Simulation summary

formula	symmetry	case	functional	remark	result	measured
BaLa3GeN2	Cmcm, no. 63	-	DFT-r2SCAN	the magnetic order is undecided	maximum atomic magnetic moment μ_max 0.12 μB; saturation magnetisation μ_0M_s 0.07 T; absolute DOS spin polarization at EF 46 %	-
Li2Mg3SnP4	I-42m, no. 121	-	DFT-HSE06	-	theoretical lowest direct bandgap 2.30 eV; theoretical Eg (with SOC) 2.28 eV	-
Nb2SiSe2	P6_3/mmc, no. 194	-	DFT-r2SCAN	-	G-modulus 17 GPa; Young modulus 46 GPa	-
Bi2CdO4	I4/mmm, no. 139	-	DFT-r2SCAN	-	atomic volume 17.1 A^3/atom	Bi2CdO4 (I41/amd): volume = 17.49 Å³/atom (293 K, diffraction)
LiCoAl2	Fm-3m, no. 225	-	DFT-r2SCAN	-	maximum atomic magnetic moment μ_max 0.46 μB; saturation magnetisation μ_0M_s 0.00 T; absolute DOS spin polarization at EF 0.00 %; FM stabilisation energy against the most favourable competing order -6 meV per magnetic atom	-
Re2C	P6_3/mmc, no. 194	(10-13) surface	DFT-r2SCAN	-	electron work function 4.98 eV	-
takedaite (Ca3(BO3)2)	-	-	r2SCAN+U ΔSCF, scaled to measurement	-	predicted lowest Ce³⁺ 4f → 5d excitation energy 3.46 eV	-
Ta6CN2	P-31m, no. 162	(11-21) surface	DFT-r2SCAN	-	electron work function 4.30 eV	-